First-principles data

formula, symmetry, system, observed, functional, remark, result
ordered Mg0.5Hg0.5S, "Pmn2_1, #31", -, -, PBEsol, -, mean atomic volume 23.9 Å³ per atom
AgCd2GaS4, I-42m, -, -, r2SCAN, -, direction-averaged hole mass m_h (harmonic mean) 0.549 m_e
L12 TiPd3, -, +3% uniaxial strain along [111], -, AM05, -, strain energy 12.09 meV/atom; applied uniaxial stress (σ > 0 for tension) 8.742 GPa
NaLiBeS2, Ima2, -, -, PBEsol, -, low-frequency dielectric constant 15.2
Sc2Co3PtAg2, "Fmmm, #69", -, -, PET-OMat-S (machine-learned potential), -, θ_D from elastic constants 338.9 K
YRh, "P2_1/m, #11", -, YRh (Pm-3m): volume 19.77 Å³/atom (diffraction), MACE-MPA-0 (machine-learned potential), -, mean atomic volume 21.7 Å³ per atom
Cu2HgTiSe4, "I-42m, #121", -, -, PET-OMat-S (machine-learned potential), -, enthalpy of formation -0.47 eV/atom
Sr2N2Cl, "C2/c, #15", -, -, PET-OMAD-S (machine-learned potential), -, bulk modulus B 46 GPa
Zr2VIn3, "R-3m, #166", -, -, HSE06, -, theoretical bandgap 0.00 eV
CrMo2Pt6Zn3, "Cmmm, #65", -, -, PBEsol, not the ground state, electronic density of states near the Fermi level (within about 0.4 eV) 0.622 states/eV per atom; electron spin polarization in an energy window around E_F 13.32 %; shear modulus (VRH average) 106.7 GPa; E_VRH 276.5 GPa; highest spin magnetic moment among all atomic sites 1.442 μB; Poisson's ratio ν_H in the Hill approximation 0.296
Au2Al3, "P-3m1, #164", -, -, LDA, -, electronic density of states near the Fermi level (within about 0.2 eV) 0.279 states/eV per atom
Pb2SnCdSe4, Pm, -, -, WC, -, direction-averaged hole mass m_h (harmonic mean) 0.435 m_e
NbTiMo2Si4, "Pm, #6", -, -, PBEsol, without LO-TO splitting, highest optical phonon frequency at Γ 455 cm-1
ordered PtCd0.5Zn0.5, "Pmmm, #47", -, -, r2SCAN, -, electron-phonon resistivity at 300 K 3.7 μΩ cm
Te4Sb3AsBr4, "Cm, #8", -, -, PET-MAD-S 1.6+D3(BJ) (machine-learned potential), -, bulk modulus B 17 GPa
AuCuSb2, "Amm2, #38", -, -, PET-OMat-S (machine-learned potential), -, enthalpy of formation 0.02 eV/atom
ordered HgSe0.5S0.5, "P1, #1", -, -, MACE-MPA-0+D3(BJ) (machine-learned potential), -, mean atomic volume 25.1 Å³ per atom
Pb2Sn2S3Se, R-3m, -1.5% uniaxial strain along [0001], -, PBEsol, -, strain energy 0.910 meV/atom; applied uniaxial stress (σ > 0 for tension) -0.763 GPa
Y3TaO7, "C222_1, #20", -, volume 13.17 Å³/atom (diffraction), r2SCAN, -, mean atomic volume 13.3 Å³ per atom
KLiMgTe2, I-4m2, -, -, HSE06, -, theoretical minimum direct band gap 3.164 eV
In3Al2P2Sb3, R3m, "+3% uniaxial strain along [1-100], other dimensions held", -, PET-OMat-S (machine-learned potential), -, strain energy 5.669 meV/atom; applied uniaxial stress (σ > 0 for tension) 2.007 GPa
CdZnTe2, P3m1, -, -, r2SCAN, without LO-TO splitting, highest optical phonon frequency at Γ 189 cm-1
ZrRu2Si, Fm-3m, -2% uniaxial strain along [001], -, BLYP, -, strain energy 5.765 meV/atom; applied uniaxial stress (σ > 0 for tension) -5.924 GPa
W3NbSi8, "P4/mmm, #123", -, -, PBEsol, -, mean atomic volume 13.6 Å³ per atom